Computed values

orthorhombic lanthanum tantalate by r2SCAN -> εs 47.0 [experiment: LaTaO4 (monoclinic P21/c): static permittivity = 21.2 (ceramic, 300 K, infrared reflectivity fit)]
CuInSSe (Cc) by r2SCAN (remark: doubtful: the gap is so narrow that the bands may be inverted) -> directional harmonic mean hole mass ⟨1/mh*⟩⁻¹ 0.180 mₑ
silver indium tin sulfide (AgInSnS4) (I-4) by PBEsol (remark: without LO-TO splitting) -> highest Γ-point phonon frequency 339 1/cm
Hf4CoAg (P4/mmm) by SevenNet-l3i5 (machine-learned potential) -> C11 167.2 GPa, C12 102.3 GPa, C13 113.5 GPa, C33 169.8 GPa, C44 -40.18 GPa
molybdenum iridium germanide (MoIrGe) (F-43m), on the lattice of TiIrGe by PBEsol -> EPC constant λ 0.542, mean free path of electrons at 300 K 3.690 nm
hafnium tantalum nickel silicide (HfTaNi4Si4) (Cmmm), at 20 GPa by optB88-vdW -> electronic density of states near the Fermi level (within about 0.2 eV) 0.525 states/eV per atom
SiC (P3m1), -1.5% biaxial strain in the (11-20) plane by QSGW -> calculated minimum direct band gap 4.233 eV [experiment: unstrained SiC (3C, F-43m): smallest direct gap = 6.0 eV (298 K)]
Na2ScBiS4 (P2/m) by LDA -> heat of formation -1.35 eV per atom
magnesium ruthenium oxide (MgRuO4) (P2/c) by HSE03 -> V/N 10.6 Å³ per atom
Fe3Ni5 (P2/m) by PBEsol -> heat of formation -0.04 eV per atom
potassium lead iodide (K2PbI4) (C2/m), on the lattice of Rb2PbI4 by HSE06 -> lowest zone-center optical phonon frequency (negative if imaginary) 28.83 1/cm
Ru4CuAl5 (P4/mmm) by HSE06 -> electronic density of states near the Fermi level (within about 0.2 eV) 0.379 states/eV per atom
Mg3Zr2 (R-3m), +3% biaxial strain in the (0001) plane by EAM (force field) -> lowest zone-center optical phonon frequency (negative if imaginary) 65.48 1/cm
SnSi3 (P3m1), +1.5% biaxial strain in the (0001) plane by B1WC -> calculated energy band gap 0.66 eV
RbTaSCl4 (C2), -2% biaxial strain in the (010) plane by PBEsol -> V/N 27.0 Å³ per atom
Hf2ZrSSe5 (Cm) by MACE-MPA-0+D3(BJ) (machine-learned potential) -> V/N 23.6 Å³ per atom
tantalum cobalt silicide (TaCoSi) (F-43m) by PBEsol -> G_VRH 120.5 GPa, Hill Young's modulus EH 305.6 GPa, C11 375.3 GPa, C12 141.4 GPa, C44 123.0 GPa
yttrium hexaboride (Pm-3m) by rev-vdW-DF2 -> lowest zone-center optical phonon frequency (negative if imaginary) 115.1 1/cm
tetragonal Ru2Ge3, +3% biaxial strain in the (001) plane by HSE06 -> calculated minimum direct band gap 0.527 eV, strain-induced change in total energy 29.20 meV atom⁻¹, average in-plane stress (tensile positive) 9.981 GPa [experiment: unstrained Ru2Ge3 (tetragonal (high-temperature), P-4c2): band gap = 0.34 eV (high-temperature phase, from resistivity, resistivity vs temperature)]
rock-salt boron nitride by CHGNet 0.3.0 (machine-learned potential) -> V/N 5.6 Å³ per atom [experiment: BN (F-43m): volume = 5.91 Å³/atom (diffraction)]
La-Ir-Ni compound La2IrNi (R3m) by r²SCAN+rVV10 -> electronic density of states near the Fermi level (within about 0.2 eV) 0.922 states/eV per atom
MgZn4O5 (R3m) by PBEsol -> incompressibility 140 GPa
ScZrRuFe (F-43m), -0.75% biaxial strain in the (001) plane by HSE06 -> lowest zone-center optical phonon frequency (negative if imaginary) 202.8 1/cm
aluminium sulphide (C2/m) by PBEsol (remark: without LO-TO splitting) -> highest Γ-point phonon frequency 474 1/cm
SrZnAsH (P3m1) by WC -> calculated minimum direct band gap 1.012 eV
Sn3C5 (P-43m) by PET-OMat-S (machine-learned potential) -> heat of formation 1.08 eV per atom
Au-Cu compound AuCu5 (P-62m), on the lattice of AuZn5 by HSE06 -> lowest zone-center optical phonon frequency (negative if imaginary) 70.69 1/cm
PbGeSi2O8 (Immm) by HSE06 -> calculated energy band gap 3.55 eV
B82-Zr2Al (P63/mmc) by LAK -> heat of formation -0.40 eV per atom
ordered Ta0.5Nb0.5P (Pmm2), -0.75% biaxial strain in the (010) plane by HSE12s -> calculated energy band gap 0.00 eV
L12 TiPd3 (Pm-3m), +3% uniaxial strain along [111], other dimensions held by OFR2 (remark: doubtful: the average over energy may be far from the value at the Fermi level itself, and can even change the other way) -> electronic density of states near the Fermi level (within about 0.2 eV) 0.537 states/eV per atom, mean carrier speed at the Fermi energy 2.134 10⁵ m/s
RbLiH2I4 (I222) by r2SCAN -> effective mass of electrons 1.14 mₑ